DFT results

Task: estimate the the learned potential PET-OMATPES, at its own relaxed structure and not DFT's result for tetragonal O13 Tl3 U4 (I4/mmm).
Answer: volume after relaxation with a machine learning potential 15.41 Å3/atom, formation energy from a machine learning potential at its own optimized geometries -2.730 eV per atom and machine-learned force field energy above the hull of competing phases at MLFF-optimised geometries 111 meV/atom

Experimentally, Y2O3 (Ia-3) has a density of 5.01 g/cm³ (298 K). Experimentally, Y2O3 (cubic, Ia-3) has a cohesive energy of 7.27 eV per atom (atomization enthalpy at 298 K, thermochemical cycle).
Task: estimate the r²SCAN result for orthorhombic yttrium(III) oxide (Pbcn).
Answer: ρ 5.32 g/cm3, signed distance to the hull of all other phases (positive above) 64 meV/atom and cohesive energy 7.16 eV per atom

Q: What does r²SCAN give for tetragonal Fe2 Mn2 N1(1 0 1) surface (P4/mmm)?
A: The specific surface energy is 2.21 J m⁻².

Task: estimate the r²SCAN result for TaVB2 (Amm2).
Answer: ρ 10.35 g/cm3, signed distance to the hull of all other phases (positive above) 30 meV/atom, cohesive energy 7.12 eV per atom and electronic DOS g(E_F) 0.25 per eV per atom

Task: estimate the r2SCAN+U result for trigonal Cr2 Mg5 O7 (P3m1).
Answer: ρ 3.99 g/cm3, signed distance to the hull of all other phases (positive above) 131 meV/atom and electronic DOS g(E_F) 0.16 per eV per atom

Q: What does HSE give for trigonal magnesium thioindate (P3m1)?
A: The theoretical E_g^dir is 0.65 eV.

Task: estimate the vdW-DF-cx result for vacancy-ordered double perovskite rubidium hexabromostannate(IV).
Answer: V/N 33.5 Å3/atom

Task: estimate the GGA-PBE result for Rb2SrSn4 (P63mc) (no spin).
Answer: formation energy from the elements -0.34 eV per atom

Q: What does HSE06+D3 give for trigonal Cl6 Cu2 Zr1 (P-3)?
A: The net magnetic moment μ is 0.00 μB per atom.

In experiments on Cu2CdSiTe4 (I-42m), the density is 5.86 g/cm³ (stannite, 300 K, X-ray).
Q: What does r2SCAN+rVV10 give for stannite Cu2CdSiTe4 (I-42m)?
A: The ρ is 5.86 g/cm3, the signed distance to the hull of all other phases (positive above) is 6 meV/atom and the cohesive energy is 3.26 eV per atom.

Task: estimate the r²SCAN result for the (110) surface of B2 TiZn (Pm-3m).
Answer: specific surface energy 2.08 J m⁻²

Measurements on K2ReI6 (Pc) find a volume of 38.75 Å³/atom (295 K, diffraction).
Q: What does r2SCAN+rVV10 give for monoclinic potassium hexaiodorhenate(IV) (P21/c)?
A: The V/N is 38.3 Å3/atom.

Q: What does r²SCAN give for orthorhombic Ag1 F6 Li1 Ni2 (Immm)?
A: The net magnetic moment μ is 0.00 μB per atom.

Task: estimate the HSE result for orthorhombic RbCH4(HF2) (Cmc21).
Answer: theoretical E_g^dir 9.04 eV

Q: What does r2SCAN+rVV10 give for NaCuCr2Se4 (R3m) (element: Cu)?
A: The avg. E_bind of Cu in the lattice is 0.51 eV per atom, the Cu-induced volumetric strain with respect to the empty framework is 8.0 %, the energy above competing phases after complete Cu removal is 49 meV/atom, the avg. E_bind(Cu) is 0.51 eV and the energy relative to competing phases after complete removal of copper is 49 meV/atom.

Task: estimate the HSE result for monoclinic Mg1 S7 Y4 (Cm).
Answer: theoretical E_g^dir 2.29 eV

Task: estimate the r²SCAN result for cubic Au1 Cl2 Tl1 (Pa-3).
Answer: net magnetic moment μ 0.00 μB per atom

Task: estimate the r²SCAN result for cubic cadmium hexafluorozirconate (Fm-3m).
Answer: formation energy from the elements -3.44 eV per atom

Task: estimate the r²SCAN result for orthorhombic ordered Sr0.5Ca0.5MgAl (Imm2).
Answer: net magnetic moment μ 0.00 μB per atom

Q: What does r²SCAN give for vacancy-ordered double perovskite cesium hexabromopalladate (Fm-3m)?
A: The V/N is 34.7 Å3/atom.

Q: What does GGA-PBE give for monoclinic trizirconium tetranitride (P21/m)?
A: The net magnetic moment μ is 0.00 μB per atom.

Task: estimate the r2SCAN+U+V (U and V by linear response) result for rhombohedral F6 Re1 V1 (R-3) (element: V).
Answer: maximum atomic moment m_max within r²SCAN+U+V 2.29 μ_B

Q: What does r2SCAN+rVV10 give for hexagonal Lu1 S2 Tl1 (P63/mmc)?
A: The V/N is 24.6 Å3/atom.

Task: estimate the r²SCAN result for trigonal Cr2 Mn3 S6 (P-3m1) (remark: the magnetic order is undecided).
Answer: net magnetic moment μ 1.00 μB per atom